At the GGA-PBEsol level, Cr₃Ge (space group Pm3̄n) (uniaxially strained by -0.5% along [111]) shows a V/N of 11.6 Å³ per atom.
At the r2SCAN meta-GGA level, Ta₃Sn (space group Pm3̄n) (uniaxially strained by +3% along [111]) shows a V/N of 18.7 Å³ per atom. In the lab, unstrained Ta3Sn (Pm-3n) shows a volume of 18.36 Å³/atom (diffraction).
According to SOGGA, BeCdSe₂ (space group I4̄2d) has a V/N of 21.5 Å³ per atom.
According to GGA-PBEsol, Fe₂Si (diiron silicide) (space group P3̄m1) (uniaxially strained by +0.8% along [0001]) has a V/N of 10.5 Å³ per atom.